Calculated properties

When Be2InN2Cl (P-6m2) is calculated with DFT (PBE) (remark: doubtful), the ⟨ε∞⟩ is 6.515 and the directionally averaged long-wavelength refractive index is 2.552. Measurements on GaAl3O6 (alloy, R-3c) find a band gap of 7.88 eV (film, XPS energy-loss onset). We ran GW (G0W0 from PBE) on GaAl3O6 (R-3) and found that its calculated energy band gap is 7.5 eV. When RbAsTe2 (P4/mbm) is calculated with PET-MAD-S 1.6 (machine-learned potential) (remark: without LO-TO splitting), the ω_max(Γ) is 181 cm⁻¹. When HgZn2O3 (R3) is calculated with vdW-DF-C09, the V/N is 13 Å3/atom. We ran rev-vdW-DF2 on TaWS₄ (#187) and found that its lattice parameter a is 3.245 Å, its c lattice constant is 12.27 Å, its mass per unit volume is 7.315 g/cm^3 and its mean NN distance is 2.445 Å. We ran DFT (PBE) on double perovskite Cs₂AgAsCl₆ (#225) (+2.4% uniaxial strain along [001]) and found that its strain energy per atom is 0.861 meV atom⁻¹ and its longitudinal stress in uniaxial tension (+) or compression (−) is 0.413 GPa. When InGaSe₂ (#187) (+0.8% biaxial strain in the (0001) plane) is calculated with r²SCAN+D3(BJ), the lattice parameter a is 3.912 Å, the c lattice constant is 16.50 Å, the mass per unit volume is 5.202 g/cm^3, the mean NN distance is 2.545 Å, the shortest Ga–X distance (X in the first shell) is 2.435 Å and the distance from Ga to its farthest first-shell neighbor is 2.505 Å. We ran DFT (PBE) on HfTa₂NbO₈ (#44) (-1% uniaxial strain along [010]) and found that its electronic density of states near the Fermi level (within about 0.4 eV) is 0.379 states/eV per atom, its strain energy per atom is 1.555 meV atom⁻¹ and its longitudinal stress in uniaxial tension (+) or compression (−) is -3.614 GPa. In the lab, Sn (I4/mmm) shows a volume of 29.51 Å³/atom (diffraction). When bct Sn (I4/mmm) is calculated with PET-OMAD-S (machine-learned potential), the V/N is 26 Å3/atom. When Na₂PO₈F (#143) is calculated with SevenNet-0 (machine-learned potential) (remark: doubtful), the formation enthalpy is -0.8 eV atom⁻¹. When NaFeAsO₄ (#62) is calculated with DFT (PBE) (remark: not the ground state; doubtful: the gap is so narrow that the bands may be crossed or inverted), the calculated energy band gap is 0.1 eV. As measured, CsPbClBr2 (phase not stated) at ambient pressure has a band gap of 2.57 eV (polycrystal). When CsPbClBr₂ (#123) (at 2 GPa) is calculated with DFT-LDA, the calculated energy band gap is 1.3 eV.